Relaxed structures from a DFT study of Mn on Ga's site in Ga2O3 (C2/m)

They can include metastable forms and reference structures, such as a clean host or a free molecule. Learned potentials proposed many of the starting structures, and made any amorphous part.

A periodic cell (Ga31MnO48, charge +2, net moment 4 μB), relaxed in DD-RSH-CAM with forces of up to 0.16 eV/Å left:
80
Lattice="7.5168 1.5199 -5.6385 -6.1282 7.5993 -0.0024 4.7396 7.5993 5.6432" pbc="T T T"
O 3.451 6.101 -5.272
Ga 5.302 3.039 -4.574
Ga 5.323 6.057 -4.623
O 7.233 3.022 -4.282
O 1.109 7.615 -4.28
Ga 8.201 4.554 -3.995
Ga 2.086 6.088 -3.986
Ga 2.09 9.119 -3.928
O 4.999 4.572 -3.451
O 5.041 7.681 -3.484
O 4.988 1.52 -3.419
O 2.513 3.029 -2.211
O 2.516 6.082 -2.198
O 8.64 7.622 -2.208
O 2.521 9.125 -2.163
O 2.499 12.165 -2.215
Ga 5.451 4.558 -1.684
Ga -0.668 6.087 -1.666
Ga 5.434 7.615 -1.66
Ga -0.673 9.104 -1.663
Ga 5.447 10.63 -1.68
O 0.28 4.556 -1.362
O 6.395 6.093 -1.384
O 0.275 10.633 -1.358
O 6.409 12.152 -1.407
O 0.302 7.596 -1.347
O 6.405 9.121 -1.349
Ga 2.199 1.531 -1.058
Ga 2.186 4.549 -1.071
Ga 8.319 6.086 -1.05
Ga 2.2 7.596 -1.031
Ga 8.307 9.12 -1.026
Ga 2.178 10.664 -1.047
O 4.084 4.534 -0.401
O 4.084 10.654 -0.406
O 4.075 13.693 -0.369
O -2.029 6.15 -0.344
O 4.096 7.596 -0.345
O -2.033 9.04 -0.341
O 10.186 9.118 -0.325
O 2.059 3.016 0.367
O 2.054 6.099 0.403
O -4.028 7.595 0.428
O 8.162 7.595 0.37
O 2.056 9.09 0.41
O 8.161 10.641 0.368
O 2.036 12.163 0.365
Ga 3.951 5.977 0.938
Ga 3.953 9.218 0.937
Mn -2.193 7.589 0.982
Ga -2.2 10.634 1.026
Ga 3.931 12.187 1.039
Ga 3.92 15.198 1.07
O -0.299 4.555 1.348
O -0.347 7.595 1.348
O 5.811 6.086 1.387
O 5.812 9.102 1.389
O -0.303 10.637 1.355
O 5.847 12.17 1.356
Ga 0.668 6.066 1.66
Ga 6.826 7.595 1.666
Ga 0.67 9.125 1.658
Ga 6.804 10.637 1.652
Ga 0.685 12.157 1.655
O -2.478 9.024 2.147
O 3.619 4.542 2.186
O 3.635 10.647 2.178
O 3.608 13.684 2.212
O 3.68 7.593 2.279
O 1.129 9.094 3.426
O 1.131 12.152 3.434
O 1.096 15.19 3.459
Ga 4.034 10.641 3.96
Ga -2.099 12.15 3.969
Ga 4.096 7.595 4.195
O 5.032 9.127 4.291
O -1.097 13.661 4.289
Ga 0.806 10.624 4.587
Ga 0.811 13.65 4.585
O 2.69 10.636 5.258

A periodic cell (Ga31MnO48, charge -2, net moment 6 μB), relaxed in DD-RSH-CAM with forces of up to 0.12 eV/Å left:
80
Lattice="7.5168 1.5199 -5.6385 -6.1282 7.5993 -0.0024 4.7396 7.5993 5.6432" pbc="T T T"
O 3.416 6.051 -5.275
Ga 5.329 3.028 -4.606
Ga 5.323 6.064 -4.593
O 7.236 3.044 -4.267
O 1.102 7.587 -4.269
Ga 8.224 4.558 -3.972
Ga 2.09 6.074 -3.975
Ga 2.085 9.114 -3.999
O 5.018 1.511 -3.451
O 5.01 4.524 -3.441
O 4.92 7.438 -3.368
O 2.487 3.049 -2.214
O 2.478 6.076 -2.191
O 8.664 7.584 -2.172
O 2.501 9.112 -2.208
O 2.505 12.164 -2.19
Ga 5.443 4.558 -1.666
Ga -0.709 6.067 -1.663
Ga 5.431 7.572 -1.653
Ga -0.704 9.136 -1.666
Ga 5.432 10.659 -1.661
O 0.285 4.556 -1.372
O 0.258 7.601 -1.358
O 6.402 9.116 -1.385
O 0.303 10.641 -1.374
O 6.43 6.065 -1.331
O 6.423 12.166 -1.34
Ga 2.197 1.519 -1.045
Ga 2.193 4.553 -1.04
Ga 8.331 6.073 -1.026
Ga 2.182 7.598 -1.039
Ga 8.322 9.119 -1.045
Ga 2.207 10.637 -1.048
O 4.094 4.584 -0.381
O -2.067 5.944 -0.426
O 4.084 7.605 -0.36
O 10.225 9.111 -0.366
O -2.066 9.252 -0.434
O 4.091 10.641 -0.359
O 4.096 13.671 -0.37
O -4.195 7.597 0.273
O 2.025 3.066 0.357
O 2.057 6.073 0.361
O 8.175 7.6 0.37
O 2.061 9.135 0.357
O 8.168 10.622 0.37
O 2.047 12.157 0.376
Ga 3.939 6.09 1.028
Ga 3.937 9.122 1.037
Ga -2.197 10.651 1.03
Ga 3.934 12.155 1.042
Ga 3.941 15.192 1.036
Mn -2.193 7.596 1.076
O -0.27 4.563 1.381
O 5.849 6.086 1.364
O -0.155 7.599 1.416
O 5.846 9.116 1.354
O -0.272 10.631 1.361
O 5.839 12.157 1.367
Ga 0.741 6.068 1.68
Ga 6.832 7.601 1.662
Ga 0.74 9.13 1.677
Ga 6.819 10.639 1.656
Ga 0.689 12.158 1.656
O 3.626 4.588 2.186
O 3.619 7.606 2.198
O 3.617 10.639 2.201
O 3.622 13.676 2.192
O -2.598 9.277 2.262
O 1.101 12.146 3.431
O 1.146 15.198 3.426
O 1.143 9.133 3.464
Ga 4.055 7.597 3.978
Ga 4.04 10.641 3.983
Ga -2.081 12.151 3.962
O 5.02 9.125 4.252
O -1.108 13.669 4.252
Ga 0.809 10.646 4.613
Ga 0.809 13.676 4.599
O 2.702 10.613 5.28

A periodic cell (Ga31MnO48, charge +4, net moment 2 μB), relaxed in HSE06:
80
Lattice="7.5168 1.5199 -5.6385 -6.1282 7.5993 -0.0024 4.7396 7.5993 5.6432" pbc="T T T"
O 3.449 6.099 -5.284
Ga 5.262 3.041 -4.61
Ga 5.304 6.056 -4.614
O 7.296 3.036 -4.494
O 1.13 7.611 -4.297
Ga 2.097 6.086 -3.984
Ga 2.141 9.085 -3.967
O 5.011 1.536 -3.444
O 5.011 4.562 -3.426
O 5.037 7.681 -3.441
O 2.458 2.991 -2.217
O 2.56 6.078 -2.209
O 8.558 7.6 -2.198
O 2.535 9.141 -2.204
O 2.496 12.166 -2.217
Ga -0.684 6.084 -1.671
Ga -0.667 9.105 -1.673
Ga 5.383 4.521 -1.642
Ga 5.341 7.608 -1.631
Ga 5.388 10.658 -1.641
O 0.29 7.593 -1.358
O 0.289 10.639 -1.407
O 6.416 12.139 -1.403
O 0.276 4.563 -1.326
Ga 2.182 4.564 -1.07
O 6.345 6.085 -1.143
Ga 2.166 7.596 -1.06
O 6.351 9.111 -1.12
Ga 2.248 1.529 -1.008
Ga 8.402 6.076 -1.022
Ga 8.387 9.111 -1.027
Ga 2.182 10.648 -1.037
O 4.046 4.541 -0.368
O 4.024 7.596 -0.357
O 10.224 9.114 -0.363
O 4.06 10.633 -0.362
O 4.116 13.681 -0.365
O -2.034 6.156 -0.333
O -2.014 9.039 -0.332
O 2.08 3.019 0.375
O 1.997 6.09 0.381
O -4.006 7.596 0.4
O 8.222 7.595 0.358
O 1.996 9.113 0.373
O 8.171 10.645 0.353
O 2.071 12.15 0.358
Ga 3.838 6.082 1.031
Mn -2.184 7.597 0.999
Ga 3.846 9.12 1.008
O 5.896 6.074 1.131
O 5.898 9.112 1.117
Ga -2.189 10.672 1.053
Ga 3.949 12.16 1.06
Ga 3.971 15.191 1.056
O -0.303 10.646 1.344
O -0.333 4.55 1.404
O -0.373 7.597 1.395
O 5.848 12.174 1.355
Ga 0.735 3.086 1.643
Ga 6.915 7.596 1.63
Ga 6.845 10.684 1.637
Ga 0.746 12.112 1.641
Ga 0.647 6.071 1.651
Ga 0.656 9.119 1.657
O 3.612 4.583 2.207
O 3.74 7.619 2.211
O -2.487 9.022 2.18
O 3.694 10.591 2.222
O 3.579 13.68 2.211
O 1.103 9.085 3.429
O 1.167 12.167 3.412
O 1.032 15.226 3.421
Ga 4.042 7.56 4.009
Ga 4.012 10.67 4.01
Ga -2.064 12.154 3.987
O -1.066 13.669 4.239
O 4.986 9.117 4.546
Ga 0.797 10.63 4.573
Ga 0.812 13.656 4.587
O 2.671 10.644 5.278

A periodic cell (Ga31MnO48, charge +2, net moment 4 μB), relaxed in HSE06 with forces of up to 0.11 eV/Å left:
80
Lattice="7.5168 1.5199 -5.6385 -6.1282 7.5993 -0.0024 4.7396 7.5993 5.6432" pbc="T T T"
O 3.443 6.098 -5.284
Ga 5.294 3.038 -4.57
Ga 5.314 6.054 -4.613
O 7.225 3.023 -4.277
O 1.104 7.614 -4.273
Ga 8.207 4.551 -3.997
Ga 2.089 6.086 -3.985
Ga 2.095 9.12 -3.931
O 5.002 7.676 -3.476
O 4.948 1.517 -3.417
O 4.96 4.569 -3.442
O 2.555 3.028 -2.214
O 2.559 6.089 -2.202
O 8.687 7.625 -2.222
O 2.562 9.125 -2.168
O 2.542 12.172 -2.222
Ga 5.444 4.559 -1.682
Ga -0.674 6.088 -1.665
Ga 5.431 7.612 -1.66
Ga -0.682 9.106 -1.664
Ga 5.443 10.628 -1.678
O 0.285 4.558 -1.367
O 6.411 6.091 -1.389
O 0.306 7.599 -1.355
O 6.415 9.119 -1.354
O 0.282 10.634 -1.364
O 6.42 12.148 -1.413
Ga 2.205 1.529 -1.067
Ga 2.192 4.551 -1.086
Ga 8.335 6.094 -1.054
Ga 2.187 10.667 -1.06
Ga 2.204 7.598 -1.034
Ga 8.318 9.115 -1.03
O 4.086 4.532 -0.386
O 4.088 10.66 -0.394
O 4.09 13.688 -0.365
O -2.024 6.146 -0.332
O 4.101 7.597 -0.334
O -2.029 9.04 -0.331
O 10.196 9.119 -0.318
O 2.054 3.02 0.352
O 2.05 6.098 0.391
O -4.038 7.593 0.413
O 8.151 7.597 0.366
O 2.047 9.093 0.401
O 8.15 10.636 0.359
O 2.025 12.163 0.352
Ga 3.944 5.985 0.949
Ga 3.944 9.215 0.946
Mn -2.207 7.588 0.994
Ga -2.209 10.627 1.04
Ga 3.92 12.197 1.049
Ga 3.914 15.197 1.069
O -0.305 4.553 1.357
O 5.805 6.087 1.397
O -0.357 7.595 1.359
O 5.804 9.102 1.4
O -0.309 10.64 1.363
O 5.836 12.168 1.363
Ga 0.671 6.068 1.655
Ga 6.831 7.596 1.672
Ga 0.67 9.124 1.658
Ga 6.808 10.64 1.658
Ga 0.693 12.158 1.662
O 3.577 4.542 2.187
O -2.521 9.022 2.157
O 3.591 10.651 2.179
O 3.567 13.692 2.222
O 3.645 7.595 2.285
O 1.172 9.086 3.418
O 1.174 12.147 3.433
O 1.134 15.188 3.456
Ga 4.028 10.643 3.956
Ga -2.1 12.147 3.965
Ga 4.091 7.594 4.18
O 5.037 9.129 4.278
O -1.089 13.66 4.274
Ga 0.817 10.619 4.582
Ga 0.819 13.648 4.577
O 2.699 10.638 5.267
